DFT results

Formula	Symmetry	System	Method	Result	experiment
Zn2Co3O8	P63mc	-	r2SCAN+U	nearest neighbours (Co–O) 1.82 Å; nearest neighbours (Zn–O) 1.91 Å	-
ZnTiO3	Cmc21	-	r2SCAN	distance to the next valence band 0.20 eV	-
Sr2Ir4SnAs3	P-4m2	-	r2SCAN	permittivity at 633 nm (ε1) -3.0; permittivity at 633 nm (ε2) 13	-
Mn2CoPtN	P4/mmm	-	r2SCAN	quadrupole coupling size (Co) 39.3 MHz; highest NQR line (Co) 8.35 MHz; field gradient Vzz (N) -1.05 ×10²¹ V/m²; field gradient's asymmetry (N) 0.86; quadrupole coupling size (N) 0.519 MHz; highest NQR line (N) 0.501 MHz	-
Cs4Au2HBr	P2/m	-	HSE06	calculated least direct gap 2.89 eV; calculated band gap with spin-orbit coupling 2.82 eV; calculated least direct gap with spin-orbit coupling 2.84 eV	-
Sr2Fe2OS2F2	I4/mmm	-	r2SCAN	Neel temperature 123 K; mean field temperature 314 K; Curie Weiss temperature -122 K; magnon bandwidth 55 meV; fastest magnon speed 16 km/s	Néel temperature = 106 K (by magnetisation measurement, on a polycrystal)
TiMnGa2	P4/mmm	-	r2SCAN	resistivity times mean free path along worst axis 13.3 ×10⁻¹⁶ Ω m²; spin polarisation of current -5 %	-
LaYCr2C3	Cm	-	r2SCAN	electrons per atom (filled shells, La 5d) 2.1; electrons per atom (filled shells, La 4f) 0.2; band centre from the Fermi level (filled shells, La 4f) -2.30 eV; electrons per atom (filled shells, Y 4d) 1.9; electrons per atom (filled shells, Cr 3d) 5.0; band centre from the Fermi level (filled shells, Cr 3d) -2.71 eV	-
ordered Cs0.5Rb0.5SeH	Pm	-	r2SCAN+rVV10	electrons per atom (filled shells, Cs 5p) 6.0; band centre from the valence band top (filled shells, Cs 5p) -7.57 eV; electrons per atom (filled shells, Rb 4p) 6.0; band centre from the valence band top (filled shells, Rb 4p) -10.36 eV; electrons per atom (filled shells, H 1s) 0.6; band centre from the valence band top (filled shells, H 1s) -4.00 eV	-
AgPdCl3	C2/m	-	HSE06	calculated band gap 1.99 eV	-
NbPt9Ga2	P4/mmm	-	r2SCAN	field gradient Vzz (Nb) 1.21 ×10²¹ V/m²; field gradient's asymmetry (Nb) 0.00; quadrupole coupling size (Nb) 9.39 MHz; highest NQR line (Nb) 1.57 MHz; field gradient Vzz (Ga) 0.50 ×10²¹ V/m²; field gradient's asymmetry (Ga) 0.00	-
C15H18ClNO	P-1	-	r2SCAN+rVV10	distance to the next valence band 0.00 eV	-
Mg3(AsO4)2	Cmce	-	HSE06	calculated band gap 5.08 eV	-
Mg5Pt2Ga5	C2/m	-	r2SCAN	states at Fermi level with spin-orbit coupling 0.27 per eV per atom	-
Ta3FeN	Cmcm	-	r2SCAN	elastic constant (C11) 384 GPa; elastic constant (C12) 206 GPa; elastic constant (C13) 158 GPa; elastic constant (C22) 349 GPa; elastic constant (C23) 174 GPa; elastic constant (C33) 479 GPa	-
Cu2AsO5	Cmcm	-	HSE06	calculated least direct gap 1.12 eV	-
LaYCo2Si4	Pm	-	r2SCAN	elastic constant (C44) 84.6 GPa; elastic constant (C55) 70.5 GPa; elastic constant (C66) 74.1 GPa; elastic constant (C15) -9.0 GPa; elastic constant (C25) 16.5 GPa; elastic constant (C35) -11.7 GPa	-
Ba2ScGaS5	Cmc21	-	HSE06	calculated least direct gap 2.88 eV; calculated band gap with spin-orbit coupling 2.80 eV	-
Sr2Pd3GaAl4	P-4m2	-	r2SCAN	permittivity at 633 nm (ε1) -14; permittivity at 633 nm (ε2) 18	-
Ta3MnRu4	Pmmm	99Ru Mössbauer spectroscopy	r2SCAN	mean isomer shift against Ru metal -0.08 mm/s	-
SrAu2InAl	P4/nmm	-	r2SCAN	electrons per atom (filled shells, Au 5d) 9.7; band centre from the Fermi level (filled shells, Au 5d) -5.12 eV; electrons per atom (filled shells, In 5s) 1.3; band centre from the Fermi level (filled shells, In 5s) -5.49 eV; electrons per atom (filled shells, In 5p) 2.4; band centre from the Fermi level (filled shells, In 5p) -2.87 eV	-
RbSm3F10	Fm-3m	-	r2SCAN	shear modulus 42.3 GPa; Young's modulus 110 GPa; Poisson ratio 0.30; density 5.77 g/cm³; hydrostatic bulk modulus 89.7 GPa; universal anisotropy index 0.04	-
BiAuO2	P21/m	-	r2SCAN	mean electron effective mass 0.35 m_e	-
Ag3RuBr7	Cm	-	r2SCAN+rVV10	field gradient Vzz (Ru) 15.8 ×10²¹ V/m²; field gradient's asymmetry (Ru) 0.03; quadrupole coupling size (Ru) 175 MHz; highest NQR line (Ru) 52.6 MHz	-